Calculated properties

GFN1-xTB (tight binding) run on ordered Ge0.25Si0.75 in #160, under biaxial strain of +1% in the (0001) plane (remark: without LO-TO splitting) finished: highest optical phonon frequency at Γ = 426 cm^-1; vs observed: Ge0.25Si0.75 (diamond-type random alloy, Fd-3m): highest zone-centre phonon = 502 cm⁻¹ (film, 300 K, Raman scattering)
DFT-LDA run on Hf2WNbO8 in #65 finished: average volume per atom = 11.7 Å^3/atom
PBE+D3 run on In4Ga2Se5S, isolated sheet, isotropic in-plane strain of -0.75% (remark: doubtful) finished: E_vac − E_VBM = 5.82 eV
RPBE run on CuInF2Cl2 in P4mm finished: D(E) averaged from about 0.2 eV below to about 0.2 eV above EF = 0.227 states/eV per atom